Na2LiAlH6 (Fm-3m, cubic) by GGA-PBEsol -> unit-cell edge length a 7.281 Å, D_calc 1.479 g/cm3, avg. NN distance rNN 1.929 Å, shortest Al–neighbor distance in the first coordination shell 1.749 Å, longest Al bond length in the first coordination shell 1.749 Å [experiment: a = 7.406 Å (cubic elpasolite, powder, synchrotron XRD), density = 1.405 g/cm³]
LuBiAl2O6 (Fm-3m, cubic), at 6 GPa by GGA-PBEsol -> unit-cell edge length a 7.333 Å, D_calc 8.993 g/cm3, avg. NN distance rNN 1.985 Å, shortest Al–neighbor distance in the first coordination shell 1.833 Å, longest Al bond length in the first coordination shell 1.833 Å, relative change in volume ΔV/V0 -2.628 %
Pt3SSe2Te3, isolated sheet by rev-vdW-DF2 -> unit-cell edge length a 3.892 Å, avg. NN distance rNN 2.596 Å, thickness t measured between outermost atomic centres 13.12 Å
wurtzite Si0.5Ge0.5 (P6_3mc, hexagonal) by GGA-PBEsol -> unit-cell edge length a 3.900 Å, lattice parameter c 6.441 Å, D_calc 3.943 g/cm3, avg. NN distance rNN 2.393 Å, shortest Si–neighbor distance in the first coordination shell 2.393 Å, longest Si bond length in the first coordination shell 2.410 Å